Pd₂Au₇ in P3̄1m, trigonal | HSE | bulk elastic modulus: 153 GPa
Ta₂Mo₃ in I4/mmm, tetragonal, cell parameters taken from W₂Mo₃ | HSE | computed band gap Eg: 0.00 eV
CoPdSi in F4̄3m, cubic | GGA-PBEsol | atomic volume: 13.4 Å³/atom
TaMoPt₂ in Cmmm, orthorhombic | HSE | computed band gap Eg: 0.00 eV
ZnGaAlSeS2Te in P1 | vdW-DF3-opt2 | computed smallest direct gap: 1.391 eV
In₂AlGaSe₄ in C2, monoclinic | HSE | ΔEf: -0.68 eV/atom
tetragonal Mn₃Ga, under uniaxial strain of +2% in the [001] direction | WC | density of states within about 0.2 eV of the Fermi energy: 0.749 states/eV per atom | mean Fermi speed: 2.929 10⁵ m/s | electron spin polarization in an energy window around EF: -57.15 % | maximum local spin moment: 3.028 μB [expt.: unstrained Mn3Ga (I4/mmm): ordered moment 2 μB (powder, for Mn, neutron diffraction)]
BaIn₂ in Imma, orthorhombic | revTPSS (remark: doubtful: it includes the strain energy of another functional's geometry) | ΔEf: -0.51 eV/atom